Simulation summary

r2SCAN+rVV10 gives rhombohedral In2Ba2Te3 (R-3m, No. 166) a bulk elastic modulus of 30 GPa.
r2SCAN meta-GGA predicts that tetragonal Mg4YbLi4 (I4/mmm, No. 139) has a volume per atom of 23 Å³ per atom.
r2SCAN meta-GGA gives triclinic W2Cu3O8 (P-1, No. 2) a formation energy from the elements of -1.6 eV/atom.
r2SCAN meta-GGA predicts that Ba2TiGe2O8 (P4bm) has a net magnetic moment μ of 0.0 μB/atom.
a learned potential, on a structure that the potential relaxed and DFT didn't gives rhombohedral CuSiO3 (R-3, No. 148) a MLIP-relaxed volume (no DFT relaxation) of 15.46 Å³ per atom, an energy of formation ΔEf from a machine-learned interatomic potential at the geometry optimized with that potential rather than DFT of -2.191 eV/atom and a machine-learned force field energy above the hull of competing phases (MLFF-optimised geometry, not optimised by DFT) of 27 meV/atom.
r2SCAN meta-GGA predicts that orthorhombic Sn22FeSbO48 (Cmm2, No. 35) (remark: the magnetic order is undecided) has a net magnetic moment μ of 0.1 μB/atom.
r2SCAN+U gives triclinic GaCu5Ge5BO18 (P1, No. 1) a net magnetic moment μ of 0.0 μB/atom.
r2SCAN meta-GGA predicts that HfTi2Hg4 (I4/mmm) has a largest site-resolved magnetic moment of 1.06 μB, a magnetisation μ0M of 0.00 T, a magnitude of the spin polarization at the Fermi level of 0.00 % and an energy change from FM to the most stable non-FM ordering of -8 meV per magnetic atom.
r2SCAN meta-GGA gives orthorhombic Al3Be2As3Te2 (Imm2, No. 44) a ρ_calc of 4.21 g/cc, a formation energy ΔEcp relative to the most competing phases of 41 meV/atom and a cohesive energy of 3.67 eV/atom.
r2SCAN+D4 gives orthorhombic Cu2BiSbS4 (Pmc21, No. 26) a ρ_calc of 5.78 g/cc and a formation energy ΔEcp relative to the most competing phases of 20 meV/atom.
r2SCAN meta-GGA predicts that cubic Al2ZnS4 (Fd-3m, No. 227) has a formation energy from the elements of -1.2 eV/atom.
r2SCAN+rVV10 predicts that tetragonal AlHg2CuTe4(102) surface (I-4, No. 82) has an E_surf of 0.4 J m-2.
r2SCAN meta-GGA gives monoclinic Se6S (C2, No. 5) a formation energy from the elements of 0.0 eV/atom.
HSE06 hybrid DFT predicts that cubic GaBiBa2O6 (Fm-3m, No. 225) has a computed direct band gap of 0.31 eV and a computed band gap with SOC of 0.35 eV.
r2SCAN+U predicts that tetragonal TaTiCrO6 (P42nm, No. 102) has a computed band-gap energy of 2.3 eV.
HSE06 hybrid DFT predicts that thortveitite-type V2Cd2O7 has a net magnetic moment μ of 0.0 μB/atom.
HSE06 hybrid DFT predicts that triclinic ordered BeGe0.5Si3.5O9 (P1, No. 1) (carriers: electrons) has a me* (HSE06, lightest direction) of 0.56 m_0, a me* (HSE06, heaviest direction) of 1.06 m_0, an assured HSE06 electron DOS effective mass of 0.68 m_0, a smallest HSE06-calculated vertical energy difference between the electron band and the next band near the CB edge of 0.97 eV and a smallest HSE06 direct gap between the first and second conduction bands near the band edge (up to 5 eV) of 0.97 eV.
r2SCAN meta-GGA gives orthorhombic SnIr2Sb4Te (Pnnm, No. 58) a ρ_calc of 9.08 g/cc, a formation energy ΔEcp relative to the most competing phases of 1 meV/atom and a cohesive energy of 4.16 eV/atom.
r2SCAN meta-GGA gives orthorhombic In3Au2Na (Cmcm, No. 63) a volume per atom of 23 Å³ per atom.
r2SCAN meta-GGA gives Gd2GaHf3N3 (Cmcm) a ρ_calc of 11.12 g/cc, a formation energy ΔEcp relative to the most competing phases of 8 meV/atom, a cohesive energy of 6.38 eV/atom and a D(EF) of 0.27 per eV per atom.
r2SCAN meta-GGA predicts that cubic HfS (Fm-3m, No. 225) has a formation energy from the elements of -1.2 eV/atom.
r2SCAN meta-GGA predicts that monoclinic Sn8HgSr15O32(010) surface (Pm, No. 6) has an E_surf of 1.0 J m-2.
HSE06 hybrid DFT gives zircon-type VGdO4 (remark: the magnetic order is undecided) a largest site-resolved magnetic moment of 6.89 μB, a magnetisation μ0M of 0.00 T and an energy change from FM to the most stable non-FM ordering of -1 meV per magnetic atom.
HSE06 hybrid DFT gives hexagonal MoO3 (P63cm, No. 185) a computed direct band gap of 3.30 eV. Experiment gives MoO3 (orthorhombic alpha-MoO3, Pnma) a smallest direct gap of 3.2 eV (nanostructure, diffuse reflectance spectroscopy).